Simulation summary

Crystal; Symmetry; Case; Method; Remark; Result; experimental value
TaNbCN; P3m1; -; PET-OMAD-S (machine-learned potential); -; lowest optical phonon frequency at Γ (imaginary shown as negative) 103.0 cm⁻¹; -
Co; Fm-3m; -; GGA-PBE; -; average volume per atom 10.9 Å3/atom; volume = 11.13 Å³/atom (291 K, diffraction)
MgP2SnS6; -; sheet, +1.6% biaxial strain in its plane; HSE06@PBE; -; ionisation energy 6.26 eV; -
TaNbBi2; Imm2; -; revTPSS; doubtful: it includes the strain energy of another functional's geometry; enthalpy of formation 0.37 eV per atom; -
PbGe7; No. 25; -; GFN1-xTB (tight binding); -; incompressibility 64 GPa; -
WVGeSi3; No. 8; -; PET-MAD-S 1.6 (machine-learned potential); -; "Hill-averaged shear modulus G_H 152.9 GPa; Hill Young's modulus E_H 357.9 GPa; ν_VRH 0.171; polycrystalline longitudinal sound velocity 6.884 km s⁻¹; transverse acoustic velocity v_T in polycrystalline form 4.338 km s⁻¹; Debye temperature from elastic constants 599.3 K"; -
ScCdInO4; No. 160; +2.4% biaxial strain in the (0001) plane; GGA-PBEsol; -; "a-axis length 3.538 Å; c lattice constant 27.29 Å; mass density 5.661 g/cc; average nearest-neighbor distance 2.125 Å; minimum first-shell distance around In 2.256 Å; largest In–ligand distance in the first coordination shell 2.268 Å"; -
IrRh2Sn; No. 139; +2.4% uniaxial strain along [001]; GGA-PBEsol; -; average volume per atom 15.2 Å3/atom; -